Computed values

When C14H12N2O4 [P-1] is calculated with r2SCAN+D3(BJ) (remark: doubtful: two programs disagree under rVV10), the lattice constant a is 3.762 Å. When C14H12N2O4 (P-1) is measured, a = 3.875, b = 8.906, c = 10.016 Å (on the paper's own axes). When Al3As7Ga4 [R3] (under 2 GPa) is calculated with HSE06, the lattice constant a is 10.53 Å, the lattice constant c is 9.749 Å, the density is 4.706 g/cm³, the mean distance to the nearest neighbour is 2.436 Å, the shortest distance from Al to its first shell of neighbours is 2.435 Å and the longest distance from Al to its first shell of neighbours is 2.436 Å. We ran r2SCAN on Ge2NbSi2W [C2/m] (under 2.5 GPa) and found that its lattice constant a is 8.732 Å, its lattice constant b is 3.282 Å, its lattice constant c is 6.583 Å, its density is 9.066 g/cm³, its mean distance to the nearest neighbour is 2.658 Å and its shortest distance from Nb to its first shell of neighbours is 2.711 Å. When Ga5PAs4 [Imm2] (+1.5% biaxial strain in the (001) plane) is calculated with r2SCAN, the lattice constant a is 4.038 Å, the lattice constant b is 20.18 Å, the lattice constant c is 5.544 Å, the density is 4.994 g/cm³, the mean distance to the nearest neighbour is 2.430 Å and the shortest distance from P to its first shell of neighbours is 2.380 Å. When LiScZrCoCu2Al3 [Pm] is calculated with r2SCAN, the lattice constant a is 6.336 Å, the lattice constant b is 3.902 Å, the lattice constant c is 6.415 Å, the density is 4.817 g/cm³, the mean distance to the nearest neighbour is 2.526 Å and the β of the conventional cell is 117.0 °. When CsKSeTe [P3m1] (under uniaxial strain of -1.2% in the [11-20] direction) is calculated with HSE06, the lattice constant a is 5.590 Å, the lattice constant c is 6.722 Å, the density is 3.486 g/cm³, the mean distance to the nearest neighbour is 3.082 Å, the shortest distance from Te to its first shell of neighbours is 2.587 Å and the longest distance from Te to its first shell of neighbours is 2.587 Å. We ran HSE06 on hafnon (hafnium(IV) silicate) (biaxial ε∥ = -1%, (001) plane) and found that its lattice constant a is 6.494 Å, its lattice constant c is 5.985 Å, its density is 7.121 g/cm³, its mean distance to the nearest neighbour is 1.696 Å, its shortest distance from Hf to its first shell of neighbours is 2.085 Å and its longest distance from Hf to its first shell of neighbours is 2.259 Å. In experiments on unstrained HfSiO4 (hafnon (zircon type), I41/amd), the density is 6.97 g/cm³. In experiments on unstrained HfSiO4 (hafnon, I41/amd), a = 6.57, c = 5.96 Å. When CuNi6Ru [P4/mmm] is calculated with r2SCAN, the lattice constant a is 3.561 Å, the lattice constant c is 7.033 Å, the density is 9.624 g/cm³ and the mean distance to the nearest neighbour is 2.491 Å. When Al2TaZn [I4/mmm] is calculated with r2SCAN, the lattice constant a is 3.810 Å, the lattice constant c is 8.601 Å, the density is 7.987 g/cm³, the mean distance to the nearest neighbour is 2.694 Å and the shortest distance from Zn to another atom is 2.694 Å. We ran r2SCAN on Ba2InSn [Cm] (under uniaxial strain of -3% in the [100] direction) and found that its lattice constant a is 8.101 Å, its lattice constant b is 4.871 Å, its lattice constant c is 9.804 Å, its density is 4.536 g/cm³, its mean distance to the nearest neighbour is 3.162 Å and its shortest distance from In to its first shell of neighbours is 2.894 Å. When Hg3Se4Sn [I-42m] is calculated with HSE06, the lattice constant a is 6.332 Å, the lattice constant c is 12.62 Å, the density is 6.801 g/cm³, the mean distance to the nearest neighbour is 2.715 Å, the shortest distance from Sn to its first shell of neighbours is 2.880 Å and the longest distance from Sn to its first shell of neighbours is 2.880 Å. When CaLa2Zn6 [P6/mmm] (under uniaxial strain of -1.5% in the [0001] direction) is calculated with r2SCAN, the lattice constant a is 7.867 Å, the lattice constant c is 3.742 Å, the density is 5.880 g/cm³, the mean distance to the nearest neighbour is 2.795 Å, the shortest distance from Ca to its first shell of neighbours is 3.188 Å and the longest distance from Ca to its first shell of neighbours is 3.188 Å. When Bi2GaHf3Zr3 [P-62m] (biaxial ε∥ = +4.5%, (11-20) plane) is calculated with r2SCAN, the lattice constant a is 7.824 Å, the lattice constant c is 4.167 Å, the density is 10.15 g/cm³, the mean distance to the nearest neighbour is 2.873 Å, the shortest distance from Hf to its first shell of neighbours is 2.724 Å and the longest distance from Hf to its first shell of neighbours is 3.678 Å. We ran r2SCAN+rVV10 on As10Fe4O22Pb [P-1] (biaxial ε∥ = +0.5%, (001) plane) (remark: not the ground state) and found that its lattice constant a is 9.851 Å, its lattice constant b is 10.40 Å, its lattice constant c is 11.84 Å, its density is 4.664 g/cm³, its mean distance to the nearest neighbour is 1.819 Å and its shortest distance from Pb to its first shell of neighbours is 2.519 Å. As measured, As10Fe4O22Pb (P-1) has a = 10.41, b = 11.95, c = 9.86 Å (X-ray diffraction, on the paper's own axes). As measured, unstrained As10Fe4O22Pb (ludlockite, P-1) has a density of 4.4 g/cm³ (measured specific gravity). We ran r2SCAN on TiWNi2Si2 [P21/m] (at 10 GPa) and found that its lattice constant a is 5.999 Å, its lattice constant b is 3.574 Å, its lattice constant c is 6.838 Å, its density is 9.181 g/cm³, its mean distance to the nearest neighbour is 2.336 Å and its shortest distance from W to its first shell of neighbours is 2.531 Å. We ran HSE06 on scheelite-type yttrium vanadate (under 6 GPa) and found that its lattice constant a is 4.966 Å, its lattice constant c is 11.03 Å, its density is 4.976 g/cm³, its mean distance to the nearest neighbour is 1.808 Å, its shortest distance from O to its first shell of neighbours is 1.705 Å and its longest distance from O to its first shell of neighbours is 1.705 Å. When YVO4 (I41/a) at ambient pressure is measured, a = 5.032, c = 11.233 Å (powder, synchrotron X-ray diffraction). When YVO4 (I41/amd) at ambient pressure is measured, the density is 4.22 g/cm³ (298 K). When SSeW [Pm] (under uniaxial strain of +1.5% in the [001] direction) is calculated with r2SCAN+D3(BJ), the lattice constant a is 5.592 Å, the lattice constant b is 3.231 Å, the lattice constant c is 12.99 Å, the density is 8.344 g/cm³, the mean distance to the nearest neighbour is 2.446 Å and the shortest distance from S to its first shell of neighbours is 2.398 Å. We ran r2SCAN on Pb3Se4Sn3Te2 [C2/m] and found that its lattice constant a is 13.94 Å, its lattice constant b is 6.224 Å, its lattice constant c is 8.803 Å, its density is 7.109 g/cm³, its mean distance to the nearest neighbour is 3.070 Å and its β of the conventional cell is 108.7 °. When AlHf5Rh4 [P4/mmm] (under 1.5 GPa) is calculated with r2SCAN, the lattice constant a is 3.340 Å, the lattice constant c is 15.44 Å, the density is 12.84 g/cm³, the mean distance to the nearest neighbour is 2.806 Å, the shortest distance from Al to its first shell of neighbours is 2.867 Å and the longest distance from Al to its first shell of neighbours is 3.340 Å. We ran HSE06+D3 on CH4N2Se [P21212] (remark: doubtful: two programs disagree under rVV10) and found that its lattice constant a is 4.265 Å. We ran r2SCAN+D3(BJ) on Hf3Se5Te [R3] and found that its lattice constant a is 6.549 Å, its lattice constant c is 19.08 Å, its density is 7.436 g/cm³ and its mean distance to the nearest neighbour is 2.683 Å. We ran r2SCAN on Al8CaY3 [R3m] (biaxial ε∥ = -1%, (0001) plane) and found that its lattice constant a is 5.520 Å, its lattice constant c is 27.38 Å, its density is 3.604 g/cm³, its mean distance to the nearest neighbour is 2.916 Å, its shortest distance from Al to its first shell of neighbours is 2.749 Å and its longest distance from Al to its first shell of neighbours is 2.801 Å. When Hf6PtSn [P-3] is calculated with r2SCAN, the lattice constant a is 7.718 Å, the lattice constant c is 9.499 Å, the density is 14.08 g/cm³ and the mean distance to the nearest neighbour is 2.792 Å. When IrMo2Pt5 [Amm2] (biaxial ε∥ = -1%, (001) plane) is calculated with r2SCAN, the lattice constant a is 4.540 Å, the lattice constant b is 5.445 Å, the lattice constant c is 9.704 Å, the density is 18.82 g/cm³, the mean distance to the nearest neighbour is 2.693 Å and the shortest distance from Mo to its first shell of neighbours is 2.719 Å. When Cd2K2SSeTe [Cm] (biaxial ε∥ = +1.5%, (001) plane) is calculated with HSE06, the lattice constant a is 14.94 Å, the lattice constant b is 4.533 Å, the lattice constant c is 8.094 Å, the density is 3.917 g/cm³, the mean distance to the nearest neighbour is 2.777 Å and the shortest distance from Se to its first shell of neighbours is 2.732 Å. We ran r2SCAN on As5Ga6P [Cm] (biaxial ε∥ = -2%, (010) plane) and found that its lattice constant a is 6.756 Å, its lattice constant b is 12.08 Å, its lattice constant c is 6.755 Å, its density is 5.265 g/cm³, its mean distance to the nearest neighbour is 2.386 Å and its shortest distance from P to its first shell of neighbours is 2.346 Å. We ran r2SCAN+D3(BJ) on Mo2S5SnTe [P3m1] and found that its lattice constant a is 3.371 Å, its lattice constant c is 18.72 Å, its density is 5.396 g/cm³ and its mean distance to the nearest neighbour is 2.503 Å. When ZnS [P63mc] is calculated with r2SCAN, the lattice constant a is 3.810 Å, the lattice constant c is 49.77 Å, the density is 4.137 g/cm³, the mean distance to the nearest neighbour is 2.333 Å, the shortest distance from S to its first shell of neighbours is 2.333 Å and the longest distance from S to its first shell of neighbours is 2.338 Å. Experiment gives ZnS (P63mc) a = 3.82, c = 50.08 Å (16-layer polytype, diffraction). Experiment gives ZnS (wurtzite, P63mc) a density of 4.102 g/cm³. When h-ditungsten trinitride (under uniaxial strain of +2.4% in the [0001] direction) is calculated with r2SCAN+D3(BJ), the lattice constant a is 2.887 Å, the lattice constant c is 15.76 Å, the density is 11.96 g/cm³, the mean distance to the nearest neighbour is 2.045 Å, the shortest distance from W to its first shell of neighbours is 2.003 Å and the longest distance from W to its first shell of neighbours is 2.216 Å. In experiments on unstrained W2N3 (P63/mmc), a = 2.89, c = 15.286 Å. We ran r2SCAN on MnNbO6Sr2 [Fm-3m] (relaxed from Fm-3m) and found that its lattice constant a is 7.934 Å, its density is 5.574 g/cm³, its mean distance to the nearest neighbour is 2.143 Å and its shortest distance from Nb to another atom is 1.976 Å. When GeSi2TaW2 [Amm2] (under 15 GPa) is calculated with r2SCAN, the lattice constant a is 3.294 Å, the lattice constant b is 4.199 Å, the lattice constant c is 12.22 Å, the density is 13.31 g/cm³, the mean distance to the nearest neighbour is 2.532 Å and the shortest distance from Ge to its first shell of neighbours is 2.598 Å. When AgAuNiSn [P3m1] is calculated with PBEsol, the lattice constant a is 3.079 Å, the lattice constant c is 8.279 Å, the density is 11.78 g/cm³ and the mean distance to the nearest neighbour is 2.638 Å.